DFT results

Compound  Space group  System  Theory  Result  experiment
monoclinic Al2SnWO8  No. 8  -  HSE06@PBE  computed direct band gap 3.948 eV  -
SrCl2  Pnnm  -  PBE  computed energy gap 5.4 eV  SrCl2 (Fm-3m): band gap = 7.5 eV (Cl K and L2)
monoclinic HfGeSiN4  No. 6  -  PBE  electron effective mass m* 0.38 m₀  -
cubic YHg  No. 221  -  WC  N(E) within ~0.2 eV of E_F 1.164 states/eV per atom; average band velocity magnitude at E_F 3.220 10⁵ m/s  -
CoNiGeSi  Pmc21  +1.5% uniaxial strain along [100]  PBE  maximum first-shell Ni–neighbour separation r_max 2.811 angstrom; average Poisson strain -0.634 %  -
β-Si3N4  P63/m  -  HSE06@PBE  computed energy gap 5.7 eV  Si3N4 (amorphous): band gap = 5.0 eV (approximate value)
Nb2S5  Pmmn  at 4 GPa  PET-OMat-S (machine-learned potential)  mean atomic volume 25 Å³ per atom  -
orthorhombic ruthenium ditelluride  -  -  PBE+rVV10L  computed energy gap 0.3 eV  RuTe2 (phase not stated): band gap = 0.25 eV